| Formula | Space group | System | Method | Remark | Result | lab value |
|---|---|---|---|---|---|---|
| GaAl2B2P5 | R3m | - | hybrid DFT (HSE06) | - | calculated band gap Eg 1.48 eV | - |
| FeCo2Ga | P4/mmm | - | DFT-PBEsol | without LO-TO splitting | highest-frequency Γ mode without LO–TO splitting 298 1/cm | - |
| wurtzite CdO | P63mc | started as wurtzite | DFT-PBEsol | - | mean atomic volume 16.3 Å³/atom | CdO (Fm-3m): volume = 12.94 Å³/atom (diffraction) |
| TaNbW2Co8 | P3m1 | -4.5% [1-100] uniaxial strain | WC | - | DOS near EF (about ±0.4 eV) 1.436 states/eV per atom | - |